TiO2 (space group I41/a), on the lattice of NbO2; r²SCAN; avg. NN distance r$_{NN}$ 1.865 angstrom; average distance from the Ti site to its 6 nearest neighbors 2.043 angstrom
InRhCo$_{2}$C (space group P4/mmm); SevenNet-0 (machine-learned potential); E$_{form}$ -0.10 eV/atom
RhTeBr (space group P3m1); r2SCAN+rVV10; G$_{VRH}$ 16.45 GPa; E$_{Hill}$ 42.41 GPa; c$_{11}$ 101.3 GPa; c$_{12}$ 35.29 GPa; c$_{13}$ 17.13 GPa
V$_{2}$MnSn$_{5}$Si (space group C2), +3.6% (001) biaxial strain, out-of-plane dimension fixed; BEEF-vdW; magnetic moment 0.52 μB/atom
ZrHf$_{2}$Se$_{6}$ (space group P$\bar{3}$1m); rev-vdW-DF2; volume 24.9 Å^3/atom
AuAsSe (space group P2$_{1}$/m), at 6 gigapascals; HSE06 (remark: doubtful); electronic density of states near the Fermi level (within about 0.2 eV) 0.278 states/eV per atom
TiSe$_{2}$ (titanium(IV) selenide) (space group R$\bar{3}$m); SOGGA; electronic density of states near the Fermi level (within about 0.2 eV) 0.309 states/eV per atom; average electron speed at the Fermi level 3.817 10⁵ m/s
TiCo$_{3}$ (space group Fm$\bar{3}$m); r²SCAN; reflectance at 589 nm 56.10 %; refractive index at 589 nm 4.146; imaginary refractive index (589 nm) 3.361; refractive index at 193 nm 0.801; imaginary refractive index (193 nm) 1.809
Ge$_{2}$SnO$_{4}$ (space group C2/m); r²SCAN; hole conductivity effective mass (directional harmonic mean) 1.004 m₀
HfZrSeS$_{5}$ (space group Pm); r2SCAN+D3(BJ) (remark: doubtful); conduction-band effective mass 0.69 m₀
ordered Mg$_{0.5}$Zn$_{0.5}$O (space group R3m); r²SCAN; volume 11.8 Å^3/atom
Cu$_{5}$AuSn$_{2}$ (space group Amm2), (001) biaxial strain, ε = -2.25%; PBEsol; computed E$_{gap}$ 0.00 eV
TiRuSi (space group Pnma), -4.5% biaxial strain in the (001) plane; CHGNet 0.3.0 (machine-learned potential); volume 14.3 Å^3/atom [experimental value: unstrained TiRuSi (Ima2): volume 14.16 Å³/atom (diffraction)]
Kr (space group Im-3m); B3PW91; computed E$_{g}$ (direct) 9.215 eV [experimental value: Kr (solid, Fm-3m): band gap 11.7 eV (from Wannier series limit, n=2 and 3 lines, optical exciton series)]
Ca$_{2}$Cu$_{2}$BiSb (space group P$\bar{4}$m2); LDA; c$_{33}$ 133.9 GPa; c$_{44}$ 39.31 GPa; Poisson's ratio (Voigt–Reuss–Hill average) 0.244; longitudinal wave velocity of the polycrystalline aggregate 4.320 km/s; polycrystalline transverse sound velocity 2.513 km/s; Debye temperature (elastic) 295.7 K
La$_{2}$InGaC$_{2}$O$_{2}$ (space group P3m1); SevenNet-0+D3(BJ) (machine-learned potential); lowest optical phonon frequency at Γ (imaginary shown as negative) 54.89 cm⁻¹
MnTe2 (space group P-3m1); rev-vdW-DF2; electronic density of states near the Fermi level (within about 0.2 eV) 0.754 states/eV per atom; average electron speed at the Fermi level 3.711 10⁵ m/s; spin polarization P close to the Fermi level -13.31 %; largest atomic spin magnetic moment 2.977 μ_B; E − E(R$\bar{3}$m) -4.49 meV atom⁻¹ [experimental value: MnTe2 (cubic, Pa-3): ordered moment 5 μB (for Mn, 4.2 K)]
Ca4NiSe5 (space group R-3m); PBEsol+DMFT; largest persistent d-electron local moment in the paramagnet 1.875 μ_B; largest instantaneous d-shell moment m$_{inst}$ 1.915 μ_B
BaLaNS (space group Pca2$_{1}$); MACE-MPA-0 (machine-learned potential); volume 28.5 Å^3/atom
Mn$_{2}$Cd$_{5}$Ga (space group Pbam); PET-OMat-S (machine-learned potential) (remark: without LO-TO splitting); maximum zone-center phonon frequency (no LO-TO splitting) 159 cm⁻¹
WTe$_{3}$ (space group Cmcm), fixed NbTe$_{3}$ cell; rVV10; electronic density of states near the Fermi level (within about 0.2 eV) 0.556 states/eV per atom; G$_{VRH}$ 19.34 GPa; E$_{Hill}$ 49.05 GPa; Poisson's ratio (Voigt–Reuss–Hill average) 0.268
TaZr3Co4 (space group Pmmm); PBEsol; volume 15.1 Å^3/atom
Y2CoWO6 (space group R-3), no spin; HSE06; computed E$_{gap}$ 0.00 eV
C$_{7}$H$_{8}$S (space group P2$_{1}$), +3.6% (010) biaxial strain, out-of-plane dimension fixed; r2SCAN+D4; computed E$_{gap}$ 3.89 eV
LuZnPO (space group R$\bar{3}$m), uniaxially strained by +1.2% along [0001]; MACE-MPA-0 (machine-learned potential); strain energy 1.154 meV atom⁻¹; axial stress under uniaxial loading (tensile positive) 1.897 GPa
MoCuO$_{4}$ (space group Cmmm); r²SCAN; electronic density of states near the Fermi level (within about 0.2 eV) 0.071 states/eV per atom; spin polarization P close to the Fermi level -5.03 %; G$_{VRH}$ 62.98 GPa; E$_{Hill}$ 159.4 GPa; largest atomic spin magnetic moment 0.651 μ_B; Poisson's ratio (Voigt–Reuss–Hill average) 0.266
4H-zinc(II) sulfide (space group P6$_{3}$mc), input structure in space group P63mc; optPBE-vdW; computed E$_{g}$ (direct) 1.993 eV [experimental value: band gap 3.85 eV (4H)]
Cu2Sn (space group P63/mmc); HSE06; computed E$_{gap}$ 0.00 eV
Ag$_{2}$CdTiSSe$_{3}$ (space group Amm2); MACE-MPA-0 (machine-learned potential) (remark: without LO-TO splitting); maximum zone-center phonon frequency (no LO-TO splitting) 299 cm⁻¹
POI3 (space group Pmn21), +0.5% uniaxial strain along [001]; PET-MAD-S 1.6+D3(BJ) (machine-learned potential); strain energy 0.022 meV atom⁻¹; axial stress under uniaxial loading (tensile positive) 0.038 GPa
Li$_{2}$Ti$_{7}$Nb$_{6}$O$_{30}$ (space group P3), uniaxially strained by -4.5% along [1$\bar{1}$00]; PET-OMat-S+D3(BJ) (machine-learned potential); strain energy 10.92 meV atom⁻¹; axial stress under uniaxial loading (tensile positive) -6.639 GPa
Mn3Sn2Se2 (space group R-3m), spins alternating (0001) planes; MS0; largest atomic spin magnetic moment 1.823 μ_B